Calculated properties

[LDA] Pb7S4Se3 (#166), ordering with R-3m symmetry, 29% of pairs unlike: volume = 26.6 Å³/atom
[PBE] NbW2S6 (niobium tungsten sulfide), freestanding sheet: work function = 5.82 eV
[optB88-vdW] HfZr3O8 (hafnium zirconium oxide) (#3) (remark: doubtful: it includes the strain energy of another functional's geometry): formation energy = -3.78 eV/atom
[GLLB-SC] InPS4 (#82), [100] axis strained uniaxially by +2%: mean electron effective mass = 0.49 m_e
[PET-OMat-S (machine-learned potential)] AuCu2Sn intermetallic (#59): volume = 16.2 Å³/atom
[LDA] CoVTe4 (P-6m2): net magnetic moment = 0.11 μB/atom
[PBEsol] Fe2SeTe (#59), [001] axis strained uniaxially by -1.6%: net magnetic moment = 0.76 μB/atom
[MACE-MPA-0 (machine-learned potential)] AlInN6Sc3Y (#25): volume = 11.8 Å³/atom
[PBEsol] Mg3ZnO4 (R-3m): volume = 9.5 Å³/atom
[PBE] HfSi3C4 (P-4m2) (remark: doubtful): hole mass (harmonic mean over directions) = 0.744 m_e
[PBEsol] La2Pd2ZnSn (Pc): lattice constant a = 5.946 Å, lattice constant b = 5.868 Å, lattice constant c = 8.602 Å, density = 8.189 g/cm³, mean distance to the nearest neighbour = 2.713 Å, β of the conventional cell = 114.3 °
[PBE] Sc2MnFeO6 (Fm-3m): formation energy = -1.96 eV/atom
[LAK] ZrWO5 (zirconium tungsten oxide) (#107) (remark: doubtful: it includes the strain energy of another functional's geometry): formation energy = -2.81 eV/atom
[PBEsol] BaSrSi4 (barium strontium silicide) (#164): formation energy = -0.41 eV/atom
[MACE-MPA-0+D3(BJ) (machine-learned potential)] As2S3 (diarsenic trisulfide) (#2), [100] axis strained uniaxially by -0.75% (remark: doubtful: a label or description may not fit the structure that was computed): energy relative to the unstrained cell = 0.116 meV/atom, uniaxial stress, positive in tension = -0.244 GPa
[rSCAN] CdMnSe2 (cadmium manganese selenide) (#156): largest spin moment on one atom = 4.424 μB
[revPBE] MnO2 (P42nm): mean electron effective mass = 1.26 m_e
[PBEsol] Cd4SSe2Te (#8): formation energy = -0.51 eV/atom
[rev-vdW-DF2] WMo3Se8 (tungsten molybdenum selenide) (#187), [1-100] axis strained uniaxially by +0.5%: volume = 21.0 Å³/atom
[MACE-MPA-0 (machine-learned potential)] FeHSe2 (#58), (100) plane strained biaxially by +4.5%, remaining dimensions unchanged: energy relative to the unstrained cell = 21.80 meV/atom, mean in-plane stress, positive in tension = 4.436 GPa
[HSE06@PBE] H6Na2O6Sn, freestanding sheet: electron affinity = 1.70 eV
[r2SCAN] CaMnGeO4 (Pnma): net magnetic moment = 0.00 μB/atom
[PBE] C2Ge2PbSi3 (#6): density of states within about 0.2 eV of the Fermi level = 0.048 states/eV per atom
[CHGNet 0.3.0 (machine-learned potential)] rhombohedral Ni3Se2 (R32), -0.5% biaxial strain in the (0001) plane: lowest optical phonon at the zone centre (negative if imaginary) = 101.7 cm⁻¹
[MACE-MPA-0 (machine-learned potential)] GdPd3 intermetallic (#221): volume = 18.1 Å³/atom; vs expt.: volume 16.98 Å³/atom (diffraction)
[LDA] GePdPt3Si3 (#6), [100] axis strained uniaxially by -1%: computed band gap = 0.00 eV
[r2SCAN] AuAg2In2 intermetallic (#41), under 8 GPa: lattice constant a = 7.334 Å, lattice constant b = 5.662 Å, lattice constant c = 9.420 Å, density = 10.91 g/cm³, mean distance to the nearest neighbour = 2.705 Å, shortest distance from Ag to its first shell of neighbours = 2.694 Å
[PBEsol] MoSn2 intermetallic (#139): formation energy = 0.04 eV/atom
[PW91] ScAgC2 (scandium silver carbide) (#129): density of states within about 0.2 eV of the Fermi level = 0.222 states/eV per atom
[PBEsol] alpha-cristobalite GeO2 (P41212): energy relative to the I-4m2 structure = -8.86 meV/atom
[r2SCAN] ZnSnO3 (zinc tin trioxide) (#12), [010] axis strained uniaxially by +1.2%: volume = 12.2 Å³/atom
[PBEsol] γ-trigermanium tetranitride: static dielectric constant = 15.6; vs expt.: Ge3N4 (phase not stated): static permittivity 6.5 (film)